tetragonal FeCoPt (I4mm) was studied in DFT (PBEsol), where its average volume per atom equals 12.4 Å³/atom.

Within PET-MAD-S 1.6 (machine-learned potential), orthorhombic ZnCdS2 (Pmmn) (superlattice, 2/2 stacking) is found to have an average volume per atom of 18.2 Å³/atom.

Within DFT (PBEsol), A15 Nb3Al is found to have an average volume per atom of 17.0 Å³/atom.

Within r2SCAN meta-GGA, orthorhombic NbCoPtAl (Pmmm) is found to have an average volume per atom of 14.3 Å³/atom.

orthorhombic NbSiCSn (Pmn21) was studied in SCAN, where its average volume per atom equals 15.8 Å³/atom.

orthorhombic Cd2Hg2SeSTe2 (Pmm2) (superlattice, 2/2 stacking) was studied in Stillinger-Weber (force field), where its average volume per atom equals 29.9 Å³/atom.

Within PET-OMAD-S (machine-learned potential), orthorhombic Pt2GeSi (Pmn21) is found to have an average volume per atom of 15.5 Å³/atom.

Within PET-OMAD-S+D3(BJ) (machine-learned potential), trigonal CdHgSe2 (P3m1) (superlattice, 2/2 stacking) is found to have an average volume per atom of 27.6 Å³/atom.

orthorhombic ZrTiO4 (P21212) was studied in DFT (PBEsol), where its average volume per atom equals 11.3 Å³/atom.

monoclinic TaTiNb2Re4 (P2/m) (superlattice, 1/1 stacking) was studied in MACE-MPA-0 (machine-learned potential), where its average volume per atom equals 16.0 Å³/atom.

Within DFT (PBE), orthorhombic Pb2Sn2S2TeSe (Pmm2) (superlattice, 2/2 stacking) is found to have an average volume per atom of 30.1 Å³/atom.

marcasite-type RuSb2 (Pnnm) was studied in PET-OMat-S (machine-learned potential), where its average volume per atom equals 21.8 Å³/atom. Experiment gives it a volume of 21.05 Å³/atom (diffraction).

orthorhombic AlGaPAs (Pmm2) (superlattice, 3/3 stacking) was studied in MACE-MPA-0 (machine-learned potential), where its average volume per atom equals 22.1 Å³/atom.

monoclinic HfZrC2 (C2/m) was studied in PET-OMAD-S (machine-learned potential), where its average volume per atom equals 12.5 Å³/atom.

tetragonal Al2MnNi (P4/mmm) was studied in PET-OMat-S (machine-learned potential), where its average volume per atom equals 12.6 Å³/atom.

tetragonal CoIrAl2 (P4/mmm) was studied in PET-OMat-S (machine-learned potential), where its average volume per atom equals 12.8 Å³/atom.

Within DFT-LDA, trigonal WMoSeSTe2 (P3m1) (superlattice, 2/2 stacking) is found to have an average volume per atom of 20.9 Å³/atom.

Within MACE-MPA-0 (machine-learned potential), hexagonal Ti2Sn (P63/mmc) is found to have an average volume per atom of 18.2 Å³/atom. When it is measured, the volume is 17.81 Å³/atom (diffraction).

rhombohedral TaWN (R-3m) (superlattice, 4/4 stacking) was studied in DFT-LDA, where its average volume per atom equals 12.3 Å³/atom.

rhombohedral Cs2CdPbF6 (R-3m) (superlattice, 2/2 stacking) was studied in DFT-LDA, where its average volume per atom equals 18.9 Å³/atom.

Within DFT-LDA, paraelectric hexagonal YMnO3 is found to have an average volume per atom of 11.8 Å³/atom. Measurements on YMnO3 (P63cm) find a volume of 12.37 Å³/atom (180 K, diffraction).

Within MACE-MPA-0 (machine-learned potential), trigonal Hg2SeTe (P3m1) is found to have an average volume per atom of 34.1 Å³/atom.

Within DFT (PBE), cubic Laves phase HfNi2 is found to have an average volume per atom of 13.9 Å³/atom. As measured, HfNi2 (Fd-3m) has a volume of 13.72 Å³/atom (diffraction).

Mo2Co3Pt3 (P-4m2) was studied in SevenNet-l3i5 (machine-learned potential), where its average volume per atom equals 13.8 Å³/atom.